First-principles data

crystal; space group; case; method; remark; result; experiment
Pb2SSe; R-3m; -; DFT-PBE; -; average volume per atom 29 Å^3/atom; -
Ti4ZnSnN2; P-6m2; +0.5% biaxial strain in the (0001) plane; PET-OMAD-S (machine-learned potential); -; "strain energy 0.573 meV atom⁻¹; mean in-plane stress σ∥ (positive = tensile) 1.348 GPa"; -
Mo2V2S5Se3; P3m1; -; PBE+D3(BJ); -; "DOS near EF (about ±0.4 eV) 0.275 states/eV per atom; spin polarisation near the Fermi level -17.73 %; maximum spin magnetic moment on a single atom 0.770 Bohr magnetons"; -
ordered Ga0.4Al0.6As; R3m, No. 160; -; PET-MAD-S 1.6 (machine-learned potential); without LO-TO splitting; highest Γ-point phonon frequency 387 cm⁻¹; -
ordered In0.4Ga0.6N; C2, No. 5; -; DFT-PBE; -; me* 0.06 m0; -
Al4Sb3As; Amm2; +1.6% biaxial strain in the (001) plane; DFT-PBE; without LO-TO splitting; highest Γ-point phonon frequency 332 cm⁻¹; -
cubic barium zirconate; Pm-3m, No. 221; under +0.75% shear between [001] and [110]; optB88-vdW; -; me* 0.50 m0; -
In3GaTe2Se2; P3m1, No. 156; (0001) in-plane biaxial strain of +0.5%; DFT-HSE06; -; theoretical bandgap energy 0.8 eV; -
HfTaCN; Pmm2, No. 25; -; PET-OMAD-S (machine-learned potential); -; energy measured from that of the P3m1 ordering with an unlike-pair fraction of 25% -4.293 meV atom⁻¹; -
Co4HfZrSi4; C2/m, No. 12; -; DFT (LDA); -; DOS near EF (about ±0.2 eV) 0.542 states/eV per atom; -
hcp aluminum; P6_3/mmc, No. 194; -; DFT (LDA); -; average volume per atom 16 Å^3/atom; Al (Fm-3m): volume 16.60 Å³/atom (diffraction)
ZrPtS2Se2; Pm, No. 6; -; r2SCAN+D3(BJ); -; theoretical minimum vertical band gap 0.873 eV; -
α-HAlO2; -; -; r2SCAN+D3(BJ); doubtful: it includes the strain energy of another functional's geometry; formation enthalpy -2.6 eV per atom; formation enthalpy -2000 kJ/mol for Al2O3(H2O) (diaspore, 298 K)
Li4AlGa3O8; P1; +2.4% biaxial strain in the (001) plane; PET-OMAD-S+D3(BJ) (machine-learned potential); -; average volume per atom 11 Å^3/atom; -
NaBiZr2O6; R3, No. 146; (10-10) in-plane biaxial strain of +2%; DFT-r2SCAN; -; theoretical bandgap energy 3.9 eV; -
PtNi3Ge4; P4/mmm, No. 123; at a pressure of 10 GPa; DFT-PBE; -; DOS near EF (about ±0.2 eV) 0.462 states/eV per atom; -
Li2RhPtGa4; R-3m, No. 166; -; CHGNet 0.3.0 (machine-learned potential); -; average volume per atom 14 Å^3/atom; -
Hf2N2S; P-3m1; -; DFT-PBEsol; -; formation enthalpy -1.8 eV per atom; -
LiAgF4; P21/c; at 5 GPa; HSE06@PBE; -; theoretical minimum vertical band gap 3.754 eV; -
Ge8S2Se5Te; Pm, No. 6; uniaxially strained by +2% along [100]; DFT (LDA); -; directional harmonic mean hole mass ⟨1/mh*⟩⁻¹ 0.458 m0; -
zinc-blende GaN; F-43m; +0.75% biaxial strain in the (001) plane; GW (G0W0 from PBE); -; theoretical minimum vertical band gap 2.513 eV; unstrained GaN (cubic, F-43m): band gap 3.3 eV
sodium bismuth sulfide (NaBiS2); I4_1/amd, No. 141; uniaxially strained by -1.2% along [100]; MACE-MPA-0 (machine-learned potential); -; average volume per atom 24 Å^3/atom; -
4H-silver; -; -; DFT (LDA); -; "DOS near EF (about ±0.2 eV) 0.273 states/eV per atom; mean Fermi speed 13.54 10⁵ m/s"; -
lutetium nickel borocarbide (LuNi2B2C); I4/mmm, No. 139; -; DFT-PBEsol; -; average volume per atom 10 Å^3/atom; -